First-principles data

When magnesium iron chromium oxide (MgFeCr$_4$O$_8$) (Imm2) (+1.5% uniaxial strain along [100]) is calculated with DFT-PBEsol, the magnetic moment per atom is 0.29 μB/atom.
We ran DFT-r2SCAN on CoGa intermetallic (Pm-3m) (on the lattice of CoFe) and found that its magnetic moment per atom is 0.10 μB/atom.
We ran vdW-DF-C09 on ZrFeN$_2$Cl (F222) and found that its magnetic moment per atom is 0.00 μB/atom.
When cadmium manganese selenide (CdMn$_3$Se$_4$) (P3m1) (+0.8% biaxial strain in the (0001) plane) is calculated with optB86b-vdW+U, the magnetic moment per atom is 1.88 μB/atom.
In the lab, unstrained Fe0.5Ni0.5 (alloy, Fm-3m) shows a saturation moment per atom of 1.65 μB (magnetisation). When NiFe intermetallic (Pmmn) (+2% biaxial strain in the (001) plane) is calculated with DFT-PBEsol, the magnetic moment per atom is 1.58 μB/atom.
When monoclinic WNiO$_4$ is calculated with PBEsol+U, the magnetic moment per atom is 0.33 μB/atom.
When lithium manganese iron oxide (Li$_2$MnFeO$_4$) (P2) is calculated with optB88-vdW, the magnetic moment per atom is 0.00 μB/atom.
We ran DFT-r2SCAN on RbFeSe2O8 (P321) and found that its magnetic moment per atom is 0.42 μB/atom.
As measured, Co (Fm-3m) has a saturation moment per atom of 1.7 μB (fcc, approximate value). We ran PBE+SOC on Co (Fm-3m) and found that its magnetic moment per atom is 1.66 μB/atom.
We ran DFT-PBE on Pt$_2$NiCu$_3$ intermetallic (P-3m1) (+2% biaxial strain in the (0001) plane, other dimensions held) and found that its magnetic moment per atom is 0.16 μB/atom.
When MnFePt$_6$ intermetallic (P4/mmm) (+3% biaxial strain in the (001) plane, other dimensions held) is calculated with DFT-PBE, the magnetic moment per atom is 1.12 μB/atom.
We ran r2SCAN+rVV10 on MnCl2 (C2/m) (+2% uniaxial strain along [100]) and found that its magnetic moment per atom is 0.00 μB/atom.
We ran PBE+U on magnesium silver chromium fluoride (MgAg$_2$CrF$_7$) (Imma) and found that its magnetic moment per atom is 0.27 μB/atom.
We ran DFT-r2SCAN on magnesium vanadium oxide (Mg$_3$V$_2$O$_8$) (Cmce) and found that its magnetic moment per atom is 0.00 μB/atom.
We ran r2SCAN+rVV10 on Fe$_8$Co$_7$Ni intermetallic (P4/mmm) and found that its magnetic moment per atom is 2.33 μB/atom.
We ran DFT (LDA) on TaMnRuAl intermetallic (F-43m) and found that its magnetic moment per atom is 0.20 μB/atom.
When Co$_5$Rh intermetallic (Pmm2) is calculated with DFT-PBE, the magnetic moment per atom is 1.50 μB/atom.
When L12 MnZn3 (Pm-3m) is calculated with DFT-r2SCAN (remark: not the ground state), the magnetic moment per atom is 0.82 μB/atom.
We ran DFT-PBEsol on CoAl intermetallic (Cm) (+1% biaxial strain in the (010) plane) and found that its magnetic moment per atom is 0.15 μB/atom.
We ran DFT-PBE on CsCl-type SiCo (Pm-3m) and found that its magnetic moment per atom is 0.30 μB/atom.
We ran DFT-r2SCAN on Cu$_2$Co$_3$Ni$_3$ intermetallic (P-4m2) and found that its magnetic moment per atom is 0.93 μB/atom.
When MnFeCo$_3$Ni$_3$ intermetallic (P-4m2) (+3.6% biaxial strain in the (001) plane) is calculated with SCAN, the magnetic moment per atom is 1.69 μB/atom.
We ran DFT-PBEsol on Bi2TiAlO6 (Amm2) (-1% uniaxial strain along [010]) and found that its magnetic moment per atom is 0.05 μB/atom.
When NiMnP$_2$S$_6$ (C2) (+2.4% biaxial strain in the (001) plane) is calculated with DFT-HSE06, the magnetic moment per atom is 0.30 μB/atom.